DFT results

hexagonal CoPd (P$\bar{6}$m2), +0.75% uniaxial strain along [0001] by DFT (r2SCAN) → net magnetic moment 1.16 μB/atom; vs measured: unstrained CoPd (Fm-3m): saturation moment per atom 1.16 μB (extrapolated to 0 K and infinite field, magnetic induction)
Pd2MnNiO4 (P2/m) by DFT (r2SCAN) → net magnetic moment 0.61 μB/atom
rhombohedral CoNi (R$\bar{3}$m) by DFT (LDA) → net magnetic moment 1.14 μB/atom; vs measured: Co0.5Ni0.5 (alloy, Fm-3m): saturation moment per atom 1.14 μB
La2NiRuO6 (P21/c) by PBE+U → net magnetic moment 0.00 μB/atom
cubic Fe$_3$KMn$_4$O$_{12}$ (Im$\bar{3}$) by PBE+U → net magnetic moment 0.05 μB/atom
trigonal CoFeNi (P3m1) by optB88-vdW → net magnetic moment 1.56 μB/atom; vs measured: Fe0.3333Co0.3333Ni0.3333 (alloy, Fm-3m): saturation moment per atom 1.7 μB (5 K, SQUID magnetometry)
CoO$_2$, 2D form, +3.2% uniaxial strain in its plane, at right angles to a shortest lattice vector by DFT (PBEsol) → net magnetic moment 0.33 μB/atom
cubic CoRh (Fd$\bar{3}$m) by DFT (PBEsol) (remark: doubtful) → net magnetic moment 1.11 μB/atom
cubic GeMnRh$_2$ (Fm$\bar{3}$m), on the lattice of MnCo2Ge by LAK → net magnetic moment 1.25 μB/atom; vs measured: unstrained GeMnRh2 (L2_1, Fm-3m): saturation moment per atom 1.07 μB
rhombohedral MnNiS$_2$ (R3m) by rev-vdW-DF2 (remark: not the ground state) → net magnetic moment 0.58 μB/atom
CoFe2Pt (P4/mmm), on the lattice of RuFe2Pt by AM05 → net magnetic moment 0.00 μB/atom
Ba3Mn2O8 (R-3m) by DFT (PBEsol) → net magnetic moment 0.31 μB/atom
Cu3Au-type Ni$_3$Pt by DFT (LDA) → net magnetic moment 0.44 μB/atom; vs measured: saturation moment per atom 0.38 μB (Cu3Au type (L1_2), ordered, annealed, ordered; extrapolated to 0 K)
cubic Fe$_3$Zn (Pm$\bar{3}$m) by DFT (PBEsol) → net magnetic moment 1.68 μB/atom
Ba2CoWO6 (Fm-3m), +1.5% biaxial strain in the (001) plane by DFT (PBE) → net magnetic moment 0.30 μB/atom; vs measured: unstrained Ba2CoWO6 (Fm-3m): saturation moment per atom 0.21 μB (in a saturating field, 1.6 K, pulsed-field magnetization)
orthorhombic S$_4$SnV (Cmmm), at 3 GPa by DFT (PBE) → net magnetic moment 0.18 μB/atom
CsFePO4 (Pna21) by PBE+U → net magnetic moment 0.00 μB/atom
trigonal MoSeTe$_3$V (P3m1) by DFT (LDA) → net magnetic moment 0.11 μB/atom
rock-salt CrN (Fm-3m) by DFT (PBEsol) (remark: not the ground state) → net magnetic moment 0.90 μB/atom
tetragonal Co$_5$Cu$_2$Ni (P4/mmm) by DFT (PBEsol) → net magnetic moment 1.07 μB/atom
Fe3Ni2 (C2/m) by DFT (PBE) → net magnetic moment 1.82 μB/atom; vs measured: Fe0.6Ni0.4 (alloy, Fm-3m): saturation moment per atom 1.673 μB (5 K, SQUID magnetometry)
cubic CuO$_6$SbSr$_2$ (Fm$\bar{3}$m), -1% uniaxial strain along [001] by PBE+D3 → net magnetic moment 0.19 μB/atom
trigonal Br$_2$Cr (P$\bar{3}$m1) by hybrid DFT (HSE06) → net magnetic moment 1.33 μB/atom
hexagonal AsMn (P6$_3$/mmc) by DFT (LDA) → net magnetic moment 1.20 μB/atom; vs measured: saturation moment per atom 1.7 μB (NiAs type, extrapolated to 0 K, magnetization)
MnPdF4 (Cmmm), on the lattice of MnNiF4 by DFT (PBEsol) → net magnetic moment 0.50 μB/atom
EuInAlO4 (C2) by PBE+U → net magnetic moment 1.00 μB/atom
orthorhombic CaCeCoO$_4$ (Aem2) by DFT (LDA) → net magnetic moment 0.00 μB/atom
orthorhombic Al$_2$Cr$_2$O$_9$Sb$_2$ (Pbam) by PBE+U → net magnetic moment 0.00 μB/atom
orthorhombic Cu$_4$FeMn$_2$Pt (Pmm2) by DFT (PBE) → net magnetic moment 1.29 μB/atom
monoclinic Cl$_4$CrFe (Cm) by r2SCAN+rVV10 → net magnetic moment 1.32 μB/atom
Mg3FeB8 (Cmmm), +1% biaxial strain in the (001) plane by DFT (PBE) → net magnetic moment 0.13 μB/atom
CdMnTe2 (Cm), +3.6% uniaxial strain along [010] by DFT (PBEsol) → net magnetic moment 0.00 μB/atom